First-principles data

Q: What does hybrid DFT (HSE06) give for Zr$_{2}$WTi$_{2}$C$_{5}$ (R$\bar{3}$m, No. 166) (at 16 GPa)?
A: The calculated VBM–CBM gap is 0.00 eV.

Task: estimate the HISS result for NiCo$_{4}$Ge$_{2}$ (R$\bar{3}$m, No. 166) ((0001) plane strained biaxially by +1.5%).
Answer: calculated VBM–CBM gap 0.00 eV

Task: estimate the BLYP result for Ga$_{4}$BPAs$_{4}$ (Imm2, No. 44) ((100) plane strained biaxially by -1%).
Answer: strain energy 1.988 meV/atom and mean in-plane stress σ$_{∥}$ (positive = tensile) -1.451 GPa

Task: estimate the HSE06+D3 result for SiSe$_{2}$ (P$\bar{3}$m1, No. 164) ((0001) plane strained biaxially by +0.75%).
Answer: strain perpendicular to the (0001) plane -0.305 %

Q: What does DFT (r2SCAN) give for α-MoB (uniaxial strain ε = -3% along [001])?
A: The strain averaged over the two transverse directions is 0.806 %.

Q: What does r2SCAN+rVV10 give for Rb$_{2}$NbBr$_{2}$I$_{4}$ (I4/mmm, No. 139) (remark: doubtful: a missing or small moment may come from starting with too little spin, or none)?
A: The density of states within about 0.2 eV of the Fermi energy is 0.922 states/eV per atom.

Task: estimate the DFT (r2SCAN) result for Fe14AlSn (Cmmm) (+1% biaxial strain in the (010) plane).
Answer: calculated VBM–CBM gap 0.00 eV

Q: What does N12 give for TiW$_{2}$O$_{8}$ (P$\bar{3}$m1, No. 164) (in the unit cell of ZrW$_{2}$O$_{8}$)?
A: The effective mass of electrons is 1.05 m0.

Q: What does DFT-PBEsol give for VSiGe (P3$_{1}$12, No. 151)?
A: The ΔH$_{f}$ is -0.40 eV atom⁻¹.

Task: estimate the DFT (r2SCAN) result for MnFe$_{3}$Co$_{3}$ (Fmm2, No. 42) (uniaxial strain ε = +1.2% along [010]).
Answer: density of states within about 0.2 eV of the Fermi energy 0.543 states/eV per atom, spin polarisation near the Fermi level -43.82 %, maximum local spin moment 3.360 Bohr magnetons, strain energy 1.433 meV/atom and axial stress under uniaxial loading (tensile positive) 3.077 GPa

Task: estimate the MS1 result for In4SSeTe4 (Cm).
Answer: calculated VBM–CBM gap 0.00 eV

Q: What does r2SCAN+rVV10 give for MoP2 (Cmc21) (at 12 GPa)?
A: The density of states within about 0.2 eV of the Fermi energy is 0.147 states/eV per atom.

As measured, unstrained RhAs (Pnma) has a volume of 15.09 Å³/atom (diffraction).
Q: What does DFT (r2SCAN) give for RhAs (Pnma) (+1.6% uniaxial strain along [001])?
A: The V/N is 15.7 A^3/atom.

Q: What does r2SCAN+SOC give for ordered BaZn$_{0.5}$Mg$_{0.5}$ (Imm2, No. 44) (in the unit cell of Ba$_{2}$ZnAl)?
A: The calculated VBM–CBM gap is 0.00 eV.

Task: estimate the hybrid DFT (HSE06) result for FeC4O4 (Ibam).
Answer: calculated VBM–CBM gap 3.18 eV

Q: What does AM05 give for Nb$_{2}$Ti$_{3}$V$_{4}$ (P$\bar{3}$m1, No. 164) ((0001) plane strained biaxially by +2%)?
A: The density of states within about 0.2 eV of the Fermi energy is 1.140 states/eV per atom.

Task: estimate the MACE-MPA-0 (machine-learned potential) result for Mg$_{5}$Pt$_{6}$Al (Immm, No. 71) (remark: without LO-TO splitting).
Answer: highest-frequency Γ mode without LO–TO splitting 308 cm⁻¹

Q: What does hybrid DFT (HSE06) give for SrCaZr$_{2}$O$_{6}$ (Pmn2$_{1}$, No. 31)?
A: The calculated minimum direct band gap is 5.596 eV.

Task: estimate the hybrid DFT (HSE06) result for La$_{2}$Sc$_{4}$As$_{2}$S (Cm, No. 8).
Answer: density of states within about 0.2 eV of the Fermi energy 0.609 states/eV per atom

Task: estimate the MACE-MPA-0 (machine-learned potential) result for CoPd4NiSn2 (Amm2).
Answer: ΔH$_{f}$ -0.28 eV atom⁻¹

Task: estimate the DFT-PBEsol result for Ba$_{3}$SrCu$_{4}$O$_{8}$ (Cm, No. 8) ((010) plane strained biaxially by +1%).
Answer: V/N 15.9 A^3/atom

Q: What does DFT (r2SCAN) give for HfCuGe (P6$_{3}$/mmc, No. 194)?
A: The V/N is 15.9 A^3/atom.

Q: What does BEEF-vdW give for RbBe4As3 (P4/mmm)?
A: The effective mass of electrons is 0.41 m0.

Q: What does PBEsol+DMFT give for Au6Ni5 (Immm)?
A: The largest long-lived d-shell local moment in the paramagnetic state is 0.512 Bohr magnetons, the maximum short-time (τ = 0) d-shell moment is 1.020 Bohr magnetons and the mass enhancement factor is 2.791.